Calculated properties

* zinc metastannate (ZnSnO3) [C2/m, #12]: mBJ calculated smallest direct gap 2.550 eV; vs expt.: ZnSnO3 (R-3): optical gap 3.7 eV (at an unstated temperature, by optical absorption)
* ZrSi2N4 [I-42d, #122]: PBEsol calculated band gap 2.70 eV
* ordered CdSe0.8Te0.2 [I-4m2, #119]: r2SCAN volume 30.1 Å³/atom
* NiOs3Sb3As5 [Pm, #6]: PBE volume 19.0 Å³/atom
* NbTiCl6 [Fm-3m, #225]: PBEsol volume 27.0 Å³/atom
* NbAs [I41md], +2% biaxial strain in the (110) plane: PBEsol energy relative to the unstrained cell 15.84 meV/atom, mean in-plane stress, positive in tension 7.343 GPa
* Sn2HfGeO8 [Pmmm, #47], +1.6% biaxial strain in the (100) plane: PBEsol volume 11.9 Å³/atom
* Al7Ni [I4/mmm, #139], +2.4% biaxial strain in the (001) plane: PBEsol density of states within about 0.2 eV of the Fermi level 0.325 states/eV per atom, mean in-plane stress, positive in tension 4.940 GPa
* SrSnZr2O6 [P4/mmm]: PBE0@PBE calculated band gap 4.89 eV
* Re2WS6, 2D sheet: PBE calculated band gap 0.38 eV
* ordered MoS0.5Se1.5, 2D sheet, -0.8% biaxial strain in its plane: r2SCAN (remark: doubtful) electron affinity 4.16 eV
* WO2Se [P4/mmm, #123]: PBE lowest optical phonon at the zone centre (negative if imaginary) -194.7 cm⁻¹
* ordered Sn0.5Ge0.5S [Pmc2_1, #26]: HSE06 calculated band gap 1.43 eV
* Ta3ZrSi8 [Amm2, #38]: r2SCAN density of states within about 0.4 eV of the Fermi level 0.379 states/eV per atom
* BiSbN2F2, sheet, on the lattice of BiAsN2F2: HSE06+D3(BJ) ionization energy 6.68 eV
* MoAl6O12 [R-3, #148]: PET-OMat-S+D3(BJ) (machine-learned potential) elastic constant C44 135.2 GPa, Poisson's ratio (Hill average) 0.284, longitudinal speed of sound in a polycrystal 9.331 km/s, transverse speed of sound in a polycrystal 5.127 km/s, elastic Debye temperature 814.4 K
* Ta3HfO8 [R-3, #148], at 3 GPa: PBEsol change in volume -1.084 %
* CsCl-type ruthenium monosilicide: revPBE (remark: doubtful) density of states within about 0.2 eV of the Fermi level 0.125 states/eV per atom
* Pb3CaI8, 2D sheet, +3% biaxial strain in its plane: r2SCAN+rVV10 energy relative to the unstrained cell 7.100 meV/atom, mean in-plane stress, positive in tension 0.599 N/m
* ordered Ga0.75Al0.25As [Cm, #8], +1% biaxial strain in the (001) plane: GFN1-xTB (tight binding) lowest optical phonon at the zone centre (negative if imaginary) 46.52 cm⁻¹
* cubic vacancy-ordered double perovskite rubidium hexaiodotellurate: PBE volume 47.1 Å³/atom
* ZnCd5Te6 [P31m], +2% biaxial strain in the (0001) plane: WC energy relative to the unstrained cell 6.158 meV/atom, mean in-plane stress, positive in tension 1.467 GPa
* BaCs4Br6 [R-3c, #167], +2.4% uniaxial strain along [11-20]: PBEsol mean electron mass 0.35 m_e
* AlB2-type lutetium disilicide, +0.5% biaxial strain in the (0001) plane: PBE lattice constant a 4.117 Å, lattice constant c 3.767 Å, density 6.941 g/cm³, mean distance to the nearest neighbour 2.596 Å, shortest distance from Lu to its first shell of neighbours 3.033 Å, longest distance from Lu to its first shell of neighbours 3.033 Å; vs expt.: unstrained LuSi2 (P6/mmm): a = 3.74, c = 4.04 Å (diffraction); unstrained LuSi2 (phase not stated): density 7.81 g/cm³ (X-ray density)